{"compound": "NiO", "space_group": "Fm-3m", "system": "-0.8% biaxial strain in the (001) plane", "method": "rigid-ion Morse (force field)", "remark": "not the ground state; without LO-TO splitting", "top zone-centre optical mode [1/cm]": 385, "observed": "NiO (Fm-3m): highest zone-centre phonon = 399 cm⁻¹ (at room temperature, by infrared reflectivity, on a single crystal)"}
{"compound": "tetragonal Ni₂FeCo", "space_group": "#119", "method": "MEAM (force field)", "remark": "without LO-TO splitting", "top zone-centre optical mode [1/cm]": 303}
{"compound": "MnZr3O", "space_group": "Cmcm", "method": "GGA-PBEsol", "remark": "without LO-TO splitting", "top zone-centre optical mode [1/cm]": 409}
{"compound": "cubic TiCo₇", "space_group": "#225", "method": "SevenNet-0 (machine-learned potential)", "remark": "without LO-TO splitting", "top zone-centre optical mode [1/cm]": 311}